DFT results

crystal & space group & system & method & remark & result & observed \\
\hline
Ru11Rh3 & P3m1 & Au substituting for Ru (site 5 of 11), 9.09% Au & HSE06 & - & D(E) averaged from about 0.4 eV below to about 0.4 eV above E$_F$ 0.715 states/eV per atom & - \\
RuZn3 & I4/mmm & (100) surface, 3.7 Å film & LDA & doubtful: it includes the strain energy of another functional's geometry & E$_{surf}$ 2.23 J m⁻² & - \\
SnSr$_2$O$_4$ & Cmce & point defect $\mathrm{Rb_{Sr}}$, 1 in 8 & r²SCAN & doubtful & calculated widest gap in the density of states around E$_F$ 2.658 eV & undoped SnSr2O4 (Cmce): optical gap = 4.6 eV (roughly, at an unstated temperature, by optical absorption) \\
CuIn2PSe2 & I-4m2 & (100) surface, 10.3 Å film & PBEsol & - & electron affinity (EA) 4.46 eV & - \\
AlGaPdRu & Pmmm & - & r²SCAN & - & D(E) averaged from about 0.4 eV below to about 0.4 eV above E$_F$ 0.288 states/eV per atom & - \\
Zn$_4$Au$_3$PdBa$_2$ & P-4m2 & point defect $\mathrm{Au_{Zn}}^{×}$ (site 3 of 3), 30-atom cell & BEEF-vdW & - & D(E) averaged from about 0.4 eV below to about 0.4 eV above E$_F$ 0.444 states/eV per atom & - \\
CuY$_3$Mg$_3$Si$_2$(10-10) surface & P-62m & 12.4 Å film & PBEsol & - & D(E) averaged from about 0.2 eV below to about 0.2 eV above E$_F$ 0.529 states/eV per atom & - \\
rutile SnO2 & P42/mnm & As substituting for O, 6.25% As & r²SCAN & - & M$_{tot}$ per cell 1 Bohr magnetons; largest atomic spin magnetic moment 0.446 Bohr magnetons & - \\
PdK$_2$H$_3$Cl & Amm2 & - & HSE03 & - & calculated E$_g$ 3.36 eV & - \\
MgAuCu2 & P4/mmm & neutral Au vacancy, 32-atom cell & r²SCAN-L & - & D(E) averaged from about 0.4 eV below to about 0.4 eV above E$_F$ 0.302 states/eV per atom & - \\
Al$_2$Hf$_6$N(111) surface & Fm-3m & 5.0 Å film & r²SCAN & - & D(E) averaged from about 0.2 eV below to about 0.2 eV above E$_F$ 1.054 states/eV per atom & - \\
Ga5P2As2Sb & C2 & (100) surface, 17.9 Å film & r²SCAN & - & IP 4.88 eV & - \\
GaIn$_3$P$_4$(100) surface & I-42m & 5.8 Å film & MS-PBEl & - & electron affinity (EA) 4.00 eV & - \\
In$_4$Ag$_2$RhBa(11-20) surface & R-3m & 6.9 Å film & r²SCAN & - & WF 3.82 eV & - \\
Al$_5$Ru$_2$Co$_2$Pt & C2/m & - & r²SCAN & - & D(E) averaged from about 0.4 eV below to about 0.4 eV above E$_F$ 0.822 states/eV per atom & - \\
Al$_2$Ga$_3$InN$_6$(10-10) surface & P31m & 9.6 Å film & N12-SX & doubtful: it includes the strain energy of another functional's geometry & E$_{surf}$ 2.05 J m⁻² & - \\
Y3AuAl3Ge2 & P-62m & (10-10) surface, 12.1 Å film & r²SCAN & - & calculated E$_g$ 0.00 eV & - \\
CuNi$_3$Co$_6$ & Amm2 & point defect $\mathrm{V_{Ni}}^{×}$ (next to 8 Co, 2 Cu and 2 Ni), 30-atom cell & PBEsol & - & D(E) averaged from about 0.4 eV below to about 0.4 eV above E$_F$ 1.040 states/eV per atom; spin polarization ratio near the Fermi energy -67.07 %; M$_{tot}$ per cell 35.19 Bohr magnetons; largest atomic spin magnetic moment 1.745 Bohr magnetons & - \\
Cr$_4$Mo$_3$V$_2$(10-10) surface & P-3m1 & 14.5 Å film & HSE06 & - & calculated E$_g$ 0.00 eV & - \\
Ta$_2$TiHfGe$_2$(100) surface & I4mm & 3.8 Å film & r²SCAN+SOC & - & WF 3.94 eV & - \\
Pd$_2$Mo$_3$N & P4$_1$32 & point defect $\mathrm{C_{N}}$, 1 in 4 & PBEsol & - & energy of substitution 1.14 eV & - \\
Sr2AuBi & Fm-3m & (110) surface, 11.1 Å film & HSE06 & - & avg. NN distance r$_{NN}$ 3.323 Å; slab thickness between the outermost nuclei 8.640 Å; smallest interatomic separation 3.254 Å & - \\
ZrAgYS$_4$ & Imma & - & PBEsol & - & effective mass of electrons 0.26 mₑ & - \\
AgNiLaSi$_2$ & P4/nmm & - & PBEsol & - & average volume per atom 17.3 Å3/atom & - \\
Zn$_2$CdO$_3$(100) surface & I-4m2 & 5.0 Å film & HISS & - & electron affinity (EA) 3.87 eV & - \\
MoV$_8$Nb$_3$ & P3m1 & point defect $\mathrm{Zr_{Nb}}$ (next to 4 Nb and 12 V), 1 in 9 & HSE06 & - & energy of substitution 0.68 eV & - \\
Zr$_2$Hf$_3$N$_5$ & Cm & point defect $\mathrm{V_{Zr}}^{×}$ (site 1 of 2), 30-atom cell & r²SCAN & - & mean outward NN displacement Δr around the defect 0.271 Å; largest displacement of a host atom 0.305 Å & - \\
W$_2$NbTiN$_4$ & Pmm2 & point defect $\mathrm{V_{W}}^{×}$ (site 2 of 2), 32-atom cell, from the pure elements & LDA & doubtful: it includes the strain energy of another functional's geometry & E$_f$ -0.18 eV & - \\
Sn$_2$Cd$_2$P$_3$Sb & C2 & point defect $\mathrm{Se_{P}}$ (site 2 of 2), 1 in 12 & PBEsol & doubtful & energy of substitution -0.19 eV & - \\
Cu$_2$TeCl$_6$ & R-3 & 2D sheet, 1 layer & HSE06+D3 & - & cleavage energy 0.17 J m⁻² & - \\
Mo$_4$W$_2$Nb$_3$ & P-3m1 & - & r²SCAN & - & a-axis length 4.512 Å; cell length c 8.346 Å; theoretical density 11.62 g/cm³; avg. NN distance r$_{NN}$ 2.745 Å; smallest interatomic separation 2.741 Å & - \\
Sn$_2$In$_2$Mg$_5$ & - & (001) slab, about 12 Å thick (on the ordered crystal's own axes), with Cd for the outermost In & PBEsol & doubtful & D(E) averaged from about 0.2 eV below to about 0.2 eV above E$_F$ 0.328 states/eV per atom & - \\